{"compound": "CoMg", "space_group": "P4/mmm, tetragonal", "method": "r²SCAN", "theoretical density [g/cm³]": 4.795, "average nearest-neighbor distance [Å]": 2.699, "lattice parameter along the a axis [Å]": 2.808, "unit cell dimension c [Å]": 3.656, "mean distance between the cobalt site and the 14 closest atoms [Å]": 2.867}
{"compound": "FeAsF₆", "space_group": "R-3, rhombohedral", "method": "r²SCAN", "remark": "not the ground state", "theoretical density [g/cm³]": 3.786, "average nearest-neighbor distance [Å]": 1.954, "unit cell dimension c [Å]": 13.88, "mean distance between the arsenic site and the 6 closest atoms [Å]": 2.044}
{"compound": "Mn₄ZrHf", "space_group": "F-43m, cubic", "system": "-1% uniaxial strain parallel to [110]", "method": "PBEsol", "theoretical density [g/cm³]": 9.898, "average nearest-neighbor distance [Å]": 2.566, "d_min(Zr–first shell) [Å]": 2.844, "longest center-to-vertex distance in the Zr coordination polyhedron [Å]": 2.997, "average strain perpendicular to the loading direction [%]": 0.387}
{"compound": "BiCa₂ScO₆", "space_group": "R3, rhombohedral", "method": "r²SCAN", "theoretical density [g/cm³]": 5.401, "average nearest-neighbor distance [Å]": 2.122, "lattice parameter along the a axis [Å]": 5.665, "unit cell dimension c [Å]": 14.27, "mean distance between the calcium site and the 3 closest atoms [Å]": 2.329}
{"compound": "Ta₄CN₃", "space_group": "P2/m, monoclinic", "method": "r²SCAN", "theoretical density [g/cm³]": 15.10, "average nearest-neighbor distance [Å]": 2.201, "lattice parameter along the a axis [Å]": 5.164, "lattice constant b [Å]": 2.985, "unit cell dimension c [Å]": 5.547, "conventional unit cell angle β [degrees]": 90.04}
{"compound": "SnNi", "space_group": "P2₁3, cubic", "method": "r²SCAN", "theoretical density [g/cm³]": 9.173, "average nearest-neighbor distance [Å]": 2.644, "lattice parameter along the a axis [Å]": 5.046, "mean distance between the tin site and the 7 closest atoms [Å]": 2.702}
{"compound": "Mg2Cd3S5", "space_group": "R-3m", "method": "r²SCAN", "theoretical density [g/cm³]": 4.711, "average nearest-neighbor distance [Å]": 2.669, "lattice parameter along the a axis [Å]": 3.786, "unit cell dimension c [Å]": 46.53, "mean distance between the cadmium site and the 6 closest atoms [Å]": 2.711}
{"compound": "AuAlTe2", "space_group": "I-42d", "method": "r²SCAN", "theoretical density [g/cm³]": 6.627, "average nearest-neighbor distance [Å]": 2.668, "lattice parameter along the a axis [Å]": 6.264, "unit cell dimension c [Å]": 12.24, "mean distance between the aluminum site and the 4 closest atoms [Å]": 2.644}
{"compound": "ZnCuAgSiS₄", "space_group": "I-4, tetragonal", "method": "HSE06", "theoretical density [g/cm³]": 4.154, "average nearest-neighbor distance [Å]": 2.245, "lattice parameter along the a axis [Å]": 5.307, "unit cell dimension c [Å]": 11.16, "mean distance between the sulfur site and the 4 closest atoms [Å]": 2.346}
{"compound": "Sn₄GeSe₅", "space_group": "I4, tetragonal", "method": "HSE06", "theoretical density [g/cm³]": 5.863, "average nearest-neighbor distance [Å]": 2.782, "lattice parameter along the a axis [Å]": 9.419, "unit cell dimension c [Å]": 6.017, "mean distance between the selenium site and the 6 closest atoms [Å]": 2.996}
{"compound": "GeTiO₃", "space_group": "R-3, rhombohedral", "method": "r²SCAN", "theoretical density [g/cm³]": 3.890, "average nearest-neighbor distance [Å]": 1.923, "lattice parameter along the a axis [Å]": 4.987, "mean distance between the germanium site and the 6 closest atoms [Å]": 2.696}
{"compound": "YCoF6", "space_group": "R-3", "method": "r²SCAN", "theoretical density [g/cm³]": 3.667, "average nearest-neighbor distance [Å]": 1.945, "unit cell dimension c [Å]": 14.25, "mean distance between the yttrium site and the 6 closest atoms [Å]": 2.180}
{"compound": "PdIn", "space_group": "Pm-3m", "system": "-0.8% uniaxial strain along [110]", "method": "r²SCAN", "theoretical density [g/cm³]": 10.56, "average nearest-neighbor distance [Å]": 2.819, "d_min(In–first shell) [Å]": 2.819, "longest center-to-vertex distance in the In coordination polyhedron [Å]": 2.836, "average strain perpendicular to the loading direction [%]": 0.314}
{"compound": "AsCrF₆", "space_group": "R-3, rhombohedral", "method": "r²SCAN", "theoretical density [g/cm³]": 3.850, "average nearest-neighbor distance [Å]": 1.931, "unit cell dimension c [Å]": 13.80, "mean distance between the arsenic site and the 6 closest atoms [Å]": 2.047}
{"compound": "GeSi5C6", "space_group": "P-4m2", "method": "r²SCAN", "theoretical density [g/cm³]": 3.727, "average nearest-neighbor distance [Å]": 1.895, "lattice parameter along the a axis [Å]": 3.106, "unit cell dimension c [Å]": 13.17, "mean distance between the germanium site and the 4 closest atoms [Å]": 1.954}
{"compound": "MgBaPF", "space_group": "P4/nmm, tetragonal", "method": "r²SCAN", "theoretical density [g/cm³]": 3.958, "average nearest-neighbor distance [Å]": 2.620, "lattice parameter along the a axis [Å]": 4.319, "unit cell dimension c [Å]": 9.518, "mean distance between the phosphorus site and the 4 closest atoms [Å]": 2.601, "measured": "a = 4.31, c = 9.503 Å (LaOAgS-type (1111) tetragonal, 293 K, powder XRD)"}